DFT results

* Ag2HgSnSeS3 (P1): G0W0@r2SCAN (with r2SCAN's spin-orbit coupling added) theoretical smallest direct gap from G0W0 with spin-orbit coupling 1.06 eV, lowest direct bandgap relative to the fundamental bandgap (one-shot GW with spin-orbit interaction) 0.00 eV
* MgCdSeS (P3m1, No. 156): DFT-r2SCAN r2SCAN-calculated ε_inf 4.88
* manganese cobalt germanide (MnCo3Ge2) (P-3m1, No. 164), (11-20)-oriented surface, slab: large: the study of adsorption in BEEF-vdW (on RPBE's structures) standard deviation of the oxygen adsorption energy over the BEEF-vdW ensemble 0.21 eV
* SrMg4Ag intermetallic (Cmcm, No. 63): DFT-r2SCAN bulk modulus B 34 GPa
* BiSbTe3 (R3m, No. 160): DFT-HSE06 theoretical E_g (direct) 0.69 eV, theoretical E_g^SOC 0.05 eV
* strontium ruthenium antimonide (SrRu2Sb2) (I4/mmm, No. 139): DFT-PBEsol volumetric mass density 8.02 g cm⁻³, ΔE vs. competing phases 66 meV per atom, total density of states (TDOS) at E_F 0.34 per eV per atom
* Fe5CoGa6 intermetallic (P2/m, No. 10): DFT-r2SCAN lowest antisite pair formation energy -0.05 eV
* lanthanum vanadium oxide (La11V4O26) (P1, No. 1): r2SCAN+U enthalpy of formation -3.47 eV atom⁻¹
* white P (P-1, No. 2): r2SCAN+rVV10 enthalpy of formation 0.17 eV atom⁻¹; vs experiment: P (red): formation enthalpy -18 kJ/mol (298 K)
* Ta3O6N (Cm, No. 8): DFT-HSE06 enthalpy of formation -2.67 eV atom⁻¹
* Sc3CO2 (Immm, No. 71): DFT-r2SCAN Wulff-shape surface energy Σγ_hkl A_hkl/ΣA_hkl 1.37 J/m², Wulff shape flatness 1.08, elongation of the Wulff shape 1.01, sphericity of the equilibrium crystal shape 0.83, energy of formation for a particle 5 nanometres in size -2.416 eV atom⁻¹
* barium vanadium oxide (BaV4O10) (P-1, No. 2), (0 0 1)-oriented surface, on: cation, u: V 3: r2SCAN+U with 3 eV on V E_ad of H2O on a metal(loid) cation -0.54 eV, E_ad of NH3 on a metal(loid) cation -0.65 eV, E_ads(H2O) − E_ads(NH3) on a metal or metalloid ion 0.11 eV
* thallium copper selenide (TlCu4Se3) (P4/mmm, No. 123): DFT-PBEsol enthalpy of formation -0.16 eV atom⁻¹
* silver copper gold fluoride (Ag7CuAu8F32) (I422, No. 97): PBE0 volumetric mass density 6.72 g cm⁻³, ΔE vs. competing phases 35 meV per atom
* strontium vanadium oxide (SrV10O15) (Cmce, No. 64): DFT-r2SCAN enthalpy of formation -2.67 eV atom⁻¹
* 1T-ZrTe2 (P-3m1): r2SCAN+D4 sliding energy barrier 2.86 meV/Å², sliding energy barrier (higher value if there are two interlayer gaps) 2.86 meV/Å²
* ordered Mg0.5Hg0.5Se (I-42d, No. 122): DFT-HSE06 theoretical E_g (direct) 1.65 eV, theoretical E_g^SOC 1.54 eV
* barium ytterbium cobalt oxide (BaYb2CoO5) (Pnma, No. 62): r2SCAN+U volume 13.4 Å³ per atom; vs experiment: volume 13.37 Å³/atom (diffraction)
* Sc4FeAl3 intermetallic (P4/mmm, No. 123), (0 0 1)-oriented surface: RPBE energy of hydrogen adsorption with the revised Perdew–Burke–Ernzerhof (RPBE) functional -0.60 eV, DFT-RPBE CH3 adsorption energy 0.22 eV, RPBE adsorption energy of H relative to that of CH3 -0.82 eV
* CaAgIn4 intermetallic (Cmcm, No. 63), H_{i} center: revTPSS (remark: in a cell of 24 atoms) H–host binding energy for a single guest atom -0.66 eV, relaxation volume Ω_rel of an interstitial hydrogen atom 5.2 Å3
* tantalum niobium carbide (TaNb4C4) (I4/m, No. 87), H_{i} center: DFT-r2SCAN H–host binding energy for a single guest atom 0.33 eV, relaxation volume Ω_rel of an interstitial hydrogen atom -0.2 Å3, change in total magnetic moment of the cell on adding one H atom 0.00 Bohr magnetons
* ordered Cd0.25Zn0.75Se (2 1 0) (Pmn2_1, No. 31): r2SCAN+rVV10 ionisation energy 5.92 eV
* orthorhombic LaGaO3: DFT-HSE06 theoretical E_g (direct) 5.56 eV, theoretical E_g^SOC 5.45 eV, volumetric mass density 7.23 g cm⁻³, ΔE vs. competing phases 14 meV per atom; vs experiment: band gap 4.4 eV, density 7.208 g/cm³ (perovskite, from unit-cell volume)
* Ho2AuZn16 (R3m), (0001) surface: RPBE (remark: relaxed again to a volume 8% larger than its try's) energy of carbon adsorption with the revised Perdew–Burke–Ernzerhof (RPBE) functional 2.27 eV
* Pd4Au4In (I4/mmm): DFT-r2SCAN enthalpy of formation -0.26 eV atom⁻¹
* ZrZn8Si7Sb4As12 (P1, No. 1): r2SCANh theoretical band-gap energy 1.39 eV
* barium silver telluride (BaAg3Te3) (P6_3/m, No. 176), elements: Ag and Ba: DFT-r2SCAN lowest E_f(Ag_Ba + Ba_Ag) 0.74 eV
* In5As3Se3 (Pmm2, No. 25): the study of doping limits (r2SCAN+rVV10, against HSE06's band edges) n-type Fermi-level limit below E_C -0.43 eV, Fermi-level limit for hole doping, measured upward from the top of the valence band 0.46 eV, higher of the two doping limits, each measured into the gap from its band edge 0.46 eV
* Sc4SbTe3 (I4/mmm, No. 139): r2SCAN+rVV10 enthalpy of formation -1.26 eV atom⁻¹
* Y2MnCo2 (Cmce): DFT-r2SCAN theoretical band-gap energy 0.00 eV
* Ti6ON2 (Pnnm), (110) surface: DFT-r2SCAN γ_surf 2.43 J/m²
* Ba3SiI2 (Fddd, No. 70): r2SCAN+rVV10 volumetric mass density 4.43 g cm⁻³, ΔE vs. competing phases -25 meV per atom, cohesive energy (E_coh) 3.74 eV atom⁻¹